{"compound": "CaPd5", "space_group": "P6/mmm", "system": "+0.8% biaxial strain in the (0001) plane", "expt.": "unstrained CaPd5 (P6/mmm): volume = 16.15 Å³/atom (diffraction)", "method": "DFT (PBE)", "average volume per atom [Å³ per atom]": 18.8}
{"compound": "halite (NaCl)", "expt.": "volume = 22.43 Å³/atom (298 K, diffraction)", "method": "DFT (PBEsol)", "average volume per atom [Å³ per atom]": 22.0}
{"compound": "monoclinic TaWC", "space_group": "#12", "system": "(001) in-plane biaxial strain of -1.2%", "method": "DFT (PBE)", "average volume per atom [Å³ per atom]": 13.0}
{"compound": "trigonal Nb2S3Se", "space_group": "#156", "system": "(0001) in-plane biaxial strain of +1%", "method": "GFN1-xTB (tight binding)", "average volume per atom [Å³ per atom]": 16.8}
{"compound": "rhombohedral AuAgCd6", "space_group": "#166", "method": "PET-OMAD-S (machine-learned potential)", "average volume per atom [Å³ per atom]": 19.1}
{"compound": "monoclinic Ta3NbO10", "space_group": "#6", "system": "P = 20 GPa", "method": "DFT (PBEsol)", "average volume per atom [Å³ per atom]": 12.7}
{"compound": "orthorhombic Ag3Cu3Sn2", "space_group": "#25", "system": "(100) in-plane biaxial strain of -1.5%", "method": "PET-MAD-S 1.6 (machine-learned potential)", "average volume per atom [Å³ per atom]": 16.3}
{"compound": "Cd2BiTaO6", "space_group": "R-3", "system": "-2% biaxial strain in the (0001) plane", "method": "DFT (PBE)", "average volume per atom [Å³ per atom]": 13.9}
{"compound": "hexagonal TiMn2", "space_group": "#194", "system": "(0001) in-plane biaxial strain of +1.2%", "expt.": "unstrained TiMn2 (P63/mmc): volume = 13.38 Å³/atom (diffraction)", "method": "MACE-MPA-0 (machine-learned potential)", "average volume per atom [Å³ per atom]": 12.8}
{"compound": "tetragonal Ca4GdGe2Si", "space_group": "#140", "method": "PBE+U", "average volume per atom [Å³ per atom]": 27.1}
{"compound": "orthorhombic MnFePtNi5", "space_group": "#38", "method": "DFT (PBE)", "average volume per atom [Å³ per atom]": 12.0}
{"compound": "InBN2", "space_group": "P-3m1", "method": "DFT-LDA", "average volume per atom [Å³ per atom]": 12.7}